DFT results

DFT-r2SCAN gives TiSi<sub>3</sub>C<sub>4</sub> (space group Pmm2) (+1% equibiaxial strain in (001)) a calculated energy gap of 1.7 eV. DFT-HSE06 predicts that Cs<sub>2</sub>PbBr<sub>2</sub>ClI (space group I4mm) has a calculated energy gap of 2.9 eV. DFT-PBEsol gives Sc<sub>3</sub>ZrN<sub>4</sub> (space group Cmmm) (in the unit cell of Sc<sub>3</sub>TiN<sub>4</sub>) a calculated energy gap of 0.0 eV. LAK predicts that NiSiP<sub>2</sub> (space group C2) has a calculated energy gap of 0.0 eV. DFT-HSE06 gives smithsonite (ZnCO<sub>3</sub>) (-3% equibiaxial strain in (11-20)) a calculated energy gap of 5.8 eV. B3LYP+SOC predicts that KLiGeF<sub>6</sub> (space group P312) has a calculated energy gap of 9.0 eV. DFT (LDA) predicts that Cu<sub>4</sub>SnP<sub>10</sub> (space group R3m) has a calculated energy gap of 0.3 eV. DFT-r2SCAN gives ordered Rb<sub>2</sub>NaAs<sub>0.5</sub>P<sub>0.5</sub> (space group P-6m2) (in the unit cell of K<sub>4</sub>Na<sub>2</sub>AsP) a calculated energy gap of 0.8 eV. HSE03 predicts that AgCuS (space group P63/mmc) has a calculated energy gap of 0.0 eV. In the lab, AgCuS (room-temperature orthorhombic (beta), Cmc21) shows a band gap of 0.9 eV (optical diffuse reflectance). HISS gives ordered Mg<sub>0.2</sub>Hg<sub>0.8</sub>Se<sub>0.4</sub>Te<sub>0.6</sub> (space group I-4m2) a calculated energy gap of 0.6 eV. mTASK predicts that InGa5P6 (space group P-4m2) has a calculated energy gap of 2.5 eV. DFT-HSE06 predicts that In3AlP4 (space group R3m) (+0.75% shear strain between [11-20] and [0001]) has a calculated energy gap of 1.9 eV. When In3AlP4 (alloy, P63mc) is measured, the band gap is 2.05 eV (nanostructure, 300 K, cathodoluminescence). r²SCAN+D3(BJ)-ATM gives Sr<sub>2</sub>ZnO<sub>2</sub>ClBr (space group I4mm) a calculated energy gap of 2.3 eV. HISS predicts that ordered Zn<sub>0.5</sub>Cd<sub>0.5</sub>Ga<sub>2</sub>O<sub>4</sub> (space group C2/m) has a calculated energy gap of 3.9 eV. DFT-HSE06 predicts that ordered Sn<sub>0.5</sub>Ge<sub>0.5</sub>Se<sub>2</sub> (space group P-42c) has a calculated energy gap of 1.2 eV. HSEsol predicts that NaBi<sub>2</sub>TaO<sub>6</sub> (space group R3) (-3% equibiaxial strain in (10-10)) has a calculated energy gap of 4.0 eV.